| Crystal | Space group | Case | lab value | Theory | Remark | Result |
|---|---|---|---|---|---|---|
| orthorhombic PtZrSi$_2$ | Pmn2$_1$ | (100) face, 8.1 Å thick film | - | PBEsol | - | N(E) within ~0.2 eV of E$_F$ 0.384 states/eV per atom |
| S phase (Al$_2$CuMg) | - | neutral magnesium vacancy, pure-element reservoirs, 32-atom supercell | - | r2SCAN | - | formation energy 1.4 eV |
| orthorhombic Ag$_2$SO$_4$ | Fddd | (001) face, 12.3 Å thick film | - | LDA | - | ionization energy 6.5 eV |
| orthorhombic LiAgS | Cmcm | - | - | LDA | - | volume 17 A^3/atom |
| Zr$_8$N$_8$Cl$_6$IBr | - | two-dimensional (2D) nanosheet | - | HSE06@PBE | doubtful | EA 4.1 eV |
| monoclinic Hf$_2$Se$_3$S | Cm | - | - | PBE+D3(BJ) | - | avg. distance from S to its 3 NNs 2.541 Å; avg. distance from Se to its 3 NNs 2.669 Å |
| TiN | - | - | volume 9.49 Å³/atom (diffraction) | r²SCAN+rVV10 | - | volume 9 A^3/atom |
| GeSiN2O | Cc | (010) surface, 5.6 Å film | - | PBEsol | - | surface energy γ 1.9 J/m² |